RuIn3 [P42/mnm], +3% uniaxial strain along [001], other dimensions held; HSE06@PBE; calculated minimum vertical band gap: 1.097 eV
Rb3NbO8 [I-42m], -1.5% biaxial strain in the (100) plane; HSE06@PBE; calculated minimum vertical band gap: 5.368 eV
alpha-quartz GeO₂ [No. 154]; GW (G₀W₀@PBEsol); calculated minimum vertical band gap: 5.800 eV [experiment: band gap = 6.6 eV (hexagonal, quartz type)]
tetragonal O₃PbTi [No. 99], uniaxial [100] strain of +3%, laterally clamped; DFT-HSE06; calculated minimum vertical band gap: 3.920 eV
cubic Li3Bi [Fm-3m]; DFT-HSE06; calculated minimum vertical band gap: 1.727 eV
orthorhombic MoO₆W [No. 74], external pressure of 1.5 GPa; HSE06@PBE; calculated minimum vertical band gap: 1.808 eV
monoclinic NbO₅Ta [No. 6], under uniaxial strain of +1% in the [100] direction; GW (G₀W₀@PBE); calculated minimum vertical band gap: 3.787 eV
La2TaNbO8 [C2]; HSE06@PBE; calculated minimum vertical band gap: 5.953 eV
BaAl2B2O7 [R32]; DFT-PBE; calculated minimum vertical band gap: 4.843 eV [experiment: optical gap = 6.19 eV]
trigonal LaLuO₆Sc₂ [No. 164], +1% biaxial strain in (0001), no Poisson relaxation; DFT-r2SCAN; calculated minimum vertical band gap: 3.517 eV
tetragonal CSi₁₄Sn [No. 111]; DFT (LDA) (remark: doubtful: the gap is so narrow that the bands may be crossed or inverted); calculated minimum vertical band gap: 0.043 eV
wurtzite CdSe [P63mc]; GW (G₀W₀@PBE); calculated minimum vertical band gap: 1.316 eV [experiment: band gap = 1.7 eV (300 K)]
rhombohedral Bi2Se3 [R-3m]; GW (G₀W₀@PBE); calculated minimum vertical band gap: 0.411 eV [experiment: band gap = 0.27 eV (tetradymite, 298 K)]
cubic MgO [No. 216]; PBE0@PBE; calculated minimum vertical band gap: 6.122 eV [experiment: MgO (rocksalt, Fm-3m): band gap = 7.67 eV (direct)]
cubic AlBiO₃, external pressure of 2.5 GPa; RPBE; calculated minimum vertical band gap: 2.033 eV
rocksalt BrNa [No. 225]; PBEsol0; calculated minimum vertical band gap: 5.990 eV [experiment: band gap = 7.4 eV]
Mg2SSe [P-4m2], +1.2% biaxial strain in the (001) plane; GW (G₀W₀@PBEsol); calculated minimum vertical band gap: 4.190 eV
tetragonal LiPS₄Zn [No. 82], (001) in-plane biaxial strain of -1.5%; PBE0@PBE; calculated minimum vertical band gap: 4.919 eV
rhombohedral InO₃Sc [No. 161], (10-10) in-plane biaxial strain of -1%; DFT-r2SCAN; calculated minimum vertical band gap: 3.564 eV
TaReS4, sheet; DFT-PBEsol; calculated minimum vertical band gap: 1.497 eV
trigonal Cd₃Se₂Te₂Zn [No. 156], under uniaxial strain of -4.5% in the [0001] direction; HSE06@PBE; calculated minimum vertical band gap: 0.888 eV
monoclinic Al₃GaN₄ [No. 8], -1.5% biaxial strain in (001), no Poisson relaxation; HSE06@PBE; calculated minimum vertical band gap: 5.122 eV [experiment: Al3GaN4 (alloy, P63mc): band gap = 5.2 eV (film, doped, 295 K, photoluminescence)]
rhombohedral GaInLu₂O₆ [No. 146]; DFT-PBE; calculated minimum vertical band gap: 2.441 eV
tetragonal Ba₂O₉SrTi₃ [No. 123], under uniaxial strain of -0.5% in the [001] direction; DFT-HSE06; calculated minimum vertical band gap: 3.330 eV
SnCdS2 [R-3m]; HSE06@PBE; calculated minimum vertical band gap: 1.151 eV
tetragonal Hf₂O₆SnSr [No. 123]; HSE06@PBE; calculated minimum vertical band gap: 4.175 eV
Mg2GeZn2O5 [R3m], on the lattice of Mg2CdZn2O5; PW91; calculated minimum vertical band gap: 1.239 eV
hexagonal K₅LiSe₃ [No. 189]; DFT-HSE06; calculated minimum vertical band gap: 2.311 eV
monoclinic GeMg₂N₄Sn [No. 7], (100) in-plane biaxial strain of +1.5%; HSE06@PBE; calculated minimum vertical band gap: 2.615 eV
monoclinic AlBP₂ [No. 6], uniaxial [001] strain of +1%, laterally clamped; PBE0@PBE; calculated minimum vertical band gap: 1.979 eV
In4Sb3P [P-43m], +0.75% uniaxial strain along [110]; B3LYP+D3(BJ)-ATM; calculated minimum vertical band gap: 0.686 eV
tetragonal Cl₆K₂PbSn [No. 123]; MS2; calculated minimum vertical band gap: 1.315 eV